First-principles data

crystal; symmetry; system; expt.; functional; result
Ba2Ca2BiSbSe; I4mm; -; -; r2SCAN+rVV10; formation energy -1.49 eV/atom
ScP2S6; R3; -; -; r2SCAN+rVV10; elastic constant (C15) 3.5 GPa
AgCuSbS4; Imma; -; -; DFT (r2SCAN); "log moment slope with log volume -0.13; hydrostatic bulk modulus 64.2 GPa"
RbCu2ThCl8; P-1; -; -; r2SCAN+U+rVV10; magnetic moment 0.00 μB/atom
SmZn2; Imma; -; -; DFT (r2SCAN); resistivity times mean free path along worst axis 16.6 ×10⁻¹⁶ Ω m²
Zr5Zn4; P63/mcm; -; -; DFT (r2SCAN); "elastic constant (C11) 173 GPa; elastic constant (C12) 88.3 GPa; elastic constant (C13) 65.1 GPa; elastic constant (C33) 147 GPa; elastic constant (C44) 54.2 GPa"
skutterudite rhodium triantimonide; -; -; volume 24.59 Å³/atom (diffraction); DFT (r2SCAN); volume 25.2 Å³/atom
Ho3Pt4; R-3; -; -; DFT (r2SCAN); "elastic constant (C11) 163 GPa; elastic constant (C12) 109 GPa; elastic constant (C13) 101 GPa; elastic constant (C33) 212 GPa; elastic constant (C44) 36.2 GPa; elastic constant (C14) 1.8 GPa"
C26H32CaN2O14P2; P-1; -; -; r2SCAN+rVV10; "nearest neighbours (O–H) 0.97 Å; nearest neighbours (C–H) 1.08 Å; nearest neighbours (C–O) 1.23 Å; nearest neighbours (C–N) 1.34 Å; nearest neighbours (C–C) 1.38 Å; nearest neighbours (P–O) 1.51 Å"
NiPS4; C2/m; -; -; r2SCAN+rVV10; "nearest neighbours (P–S) 2.19 Å; nearest neighbours (Ni–S) 2.29 Å"
Pt2CuB2; I4/mmm; -; -; DFT (r2SCAN); "mean Bader charge (Pt) -0.75 e; mean Bader charge (Cu) 0.22 e; mean Bader charge (B) 0.64 e"
SrAu11Ga; C2/m; -; -; DFT (r2SCAN); "elastic constant (C44) 29.5 GPa; elastic constant (C55) 24.3 GPa; elastic constant (C66) 14.9 GPa; elastic constant (C15) -8.4 GPa; elastic constant (C25) -6.6 GPa; elastic constant (C35) -14.6 GPa"
BaSrPdO3; Imm2; -; -; DFT (r2SCAN); "elastic constant (C44) 55.5 GPa; elastic constant (C55) 35.6 GPa; elastic constant (C66) 41.1 GPa"
PdPt2Cu6; R-3m; -; -; DFT (r2SCAN); "permittivity at 633 nm (ε1) -7.6; permittivity at 633 nm (ε2) 21"
YCo2GeP; I4mm; -; -; DFT (r2SCAN); states at the Fermi level 0.43 per eV per atom
Hf3C2; R-3m; -; -; DFT (r2SCAN); nearest neighbours (Hf–C) 2.24 Å
CrRh9Ir2; P4/mmm; -; -; DFT (r2SCAN); "nearest neighbours (Cr–Rh) 2.68 Å; nearest neighbours (Rh–Rh) 2.68 Å; nearest neighbours (Rh–Ir) 2.69 Å"
K2PbF6 (potassium hexafluoroplumbate(IV)); P-3m1; -; -; DFT (r2SCAN); volume 15.9 Å³/atom
TaNb3Ru6; P21/m; -; -; DFT (r2SCAN); "plasma frequency 2.38 eV; rms Fermi velocity 2.36 ×10⁵ m/s; resistivity times mean free path 22.8 ×10⁻¹⁶ Ω m²; lowest plasma frequency 2.26 eV; highest plasma frequency 2.52 eV; resistivity times mean free path along best axis 21.0 ×10⁻¹⁶ Ω m²"
YScNiRu; F-43m; -; -; DFT (r2SCAN); "absorption of a small sphere in water (400 to 700 nm) 18 μm²/μm³; absorption of a small sphere in water (700 to 1350 nm) 5.9 μm²/μm³"
CoV3Sb2(PO4)6; P1; -; -; r2SCAN+U shifted to the HSE06 gap; "refractive index at 589 nm (at 50° from c) 1.61; refractive index at 589 nm (at 53° from b) 1.70; refractive index at 589 nm (at 21° from a) 1.78"
C12H12Dy2N2O16; P-1; -; -; r2SCAN+rVV10; "electron density of states mass 13 m_e; effective density of conduction states at 300 K 1.2e+21 per cm³; distance to the next conduction band 0.21 eV; hole mass 7.3 m_e; hole density of states mass 7.4 m_e; effective density of valence states at 300 K 5e+20 per cm³"
EuPt2As2; P4/nmm; -; -; hybrid DFT (HSE06); calculated band gap 0.00 eV
Cs8Fe2O7; P21/c; -; -; r2SCAN+U shifted to the HSE06 gap; "refractive index at 589 nm (at 45° from c) 1.92; refractive index at 589 nm (along b) 1.92; refractive index at 589 nm (at 16° from a) 1.96"
Eu2(AsO4)(CO3); P-1; Mössbauer signal from 151Eu nuclei; -; DFT (r2SCAN); mean isomer shift against EuF3 -6.6 mm/s
MgGeF6 (magnesium hexafluorogermanate); R-3; -; -; hybrid DFT (HSE06); "calculated least direct gap 8.73 eV; calculated band gap with spin-orbit coupling 8.72 eV"
SrHf4(AsO4)6; R-3; -; -; hybrid DFT (HSE06); "calculated least direct gap 6.48 eV; calculated band gap with spin-orbit coupling 6.48 eV; calculated least direct gap with spin-orbit coupling 6.48 eV"
Hf4AlSi4; C2/m; -; -; DFT (r2SCAN); "interband ε2 (0.5 eV) 55; interband ε2 (0.75 eV) 43; interband ε2 (1 eV) 34; interband ε2 (1.25 eV) 32; interband ε2 (1.5 eV) 27; interband ε2 (2 eV) 20"
TiCoPdZn; P4mm; -; -; DFT (r2SCAN); "unscreened plasma energy of free electrons 4.36 eV; least unscreened plasma energy over polarisations 3.54 eV; lowest plasmon 12.94 eV; sunlight absorbed by an opaque piece 46 %; daylight through a 10 nm film 22 %; width of hyperbolic range 0.00 eV"
PdPtIn2; Fm-3m; -; -; DFT (r2SCAN); formation energy -0.55 eV/atom
SrPt2AlSn; P21/m; -; -; DFT (r2SCAN); "mean Bader basin volume (Sr) 18.6 Å³; mean Bader basin volume (Pt) 30.0 Å³; mean Bader basin volume (Al) 8.7 Å³; mean Bader basin volume (Sn) 20.8 Å³"
TaNi5Pt6; Cmmm; -; -; DFT (r2SCAN); formation energy -0.33 eV/atom